{"compound": "CdZn3Se4", "space_group": "P-4m2", "system": "Sb substituting for Zn (site 1 of 2), 4.17% Sb", "method": "r2SCANh", "remark": "doubtful", "calculated widest band gap in the vicinity of the Fermi level [eV]": 1.552, "net spin magnetization integrated over the cell [μ_B]": 1, "expt.": "CdZn3Se4 (alloy, F-43m): band gap 2.46 eV (film, 15 K, photoluminescence)"}
{"compound": "trigonal K₃ScV₂O₈", "space_group": "P3̄m1, trigonal", "system": "Ba atom occupying a K lattice site (12-fold site), with 16.7% barium", "method": "HSE", "calculated widest band gap in the vicinity of the Fermi level [eV]": 4.321, "calculated E_LUMO − E_HOMO [eV]": 0.000, "net spin magnetization integrated over the cell [μ_B]": 1, "maximum local spin moment [μ_B]": 0.304}
{"compound": "tetragonal MnHfAs₂O₈", "space_group": "I4̄m2, tetragonal", "system": "Cl atom occupying an O lattice site (2-fold site), 1 in every 24 substituted", "method": "DD-RSH-CAM", "remark": "not the ground state", "calculated widest band gap in the vicinity of the Fermi level [eV]": 3.281, "calculated E_LUMO − E_HOMO [eV]": 3.281, "net spin magnetization integrated over the cell [μ_B]": 14, "maximum local spin moment [μ_B]": 4.579}
{"compound": "cubic LaOH", "space_group": "F4̄3m, cubic", "system": "F atom occupying an O lattice site, 1 in every 8 substituted", "method": "DD-RSH-CAM", "calculated widest band gap in the vicinity of the Fermi level [eV]": 4.917, "calculated E_LUMO − E_HOMO [eV]": 0.000}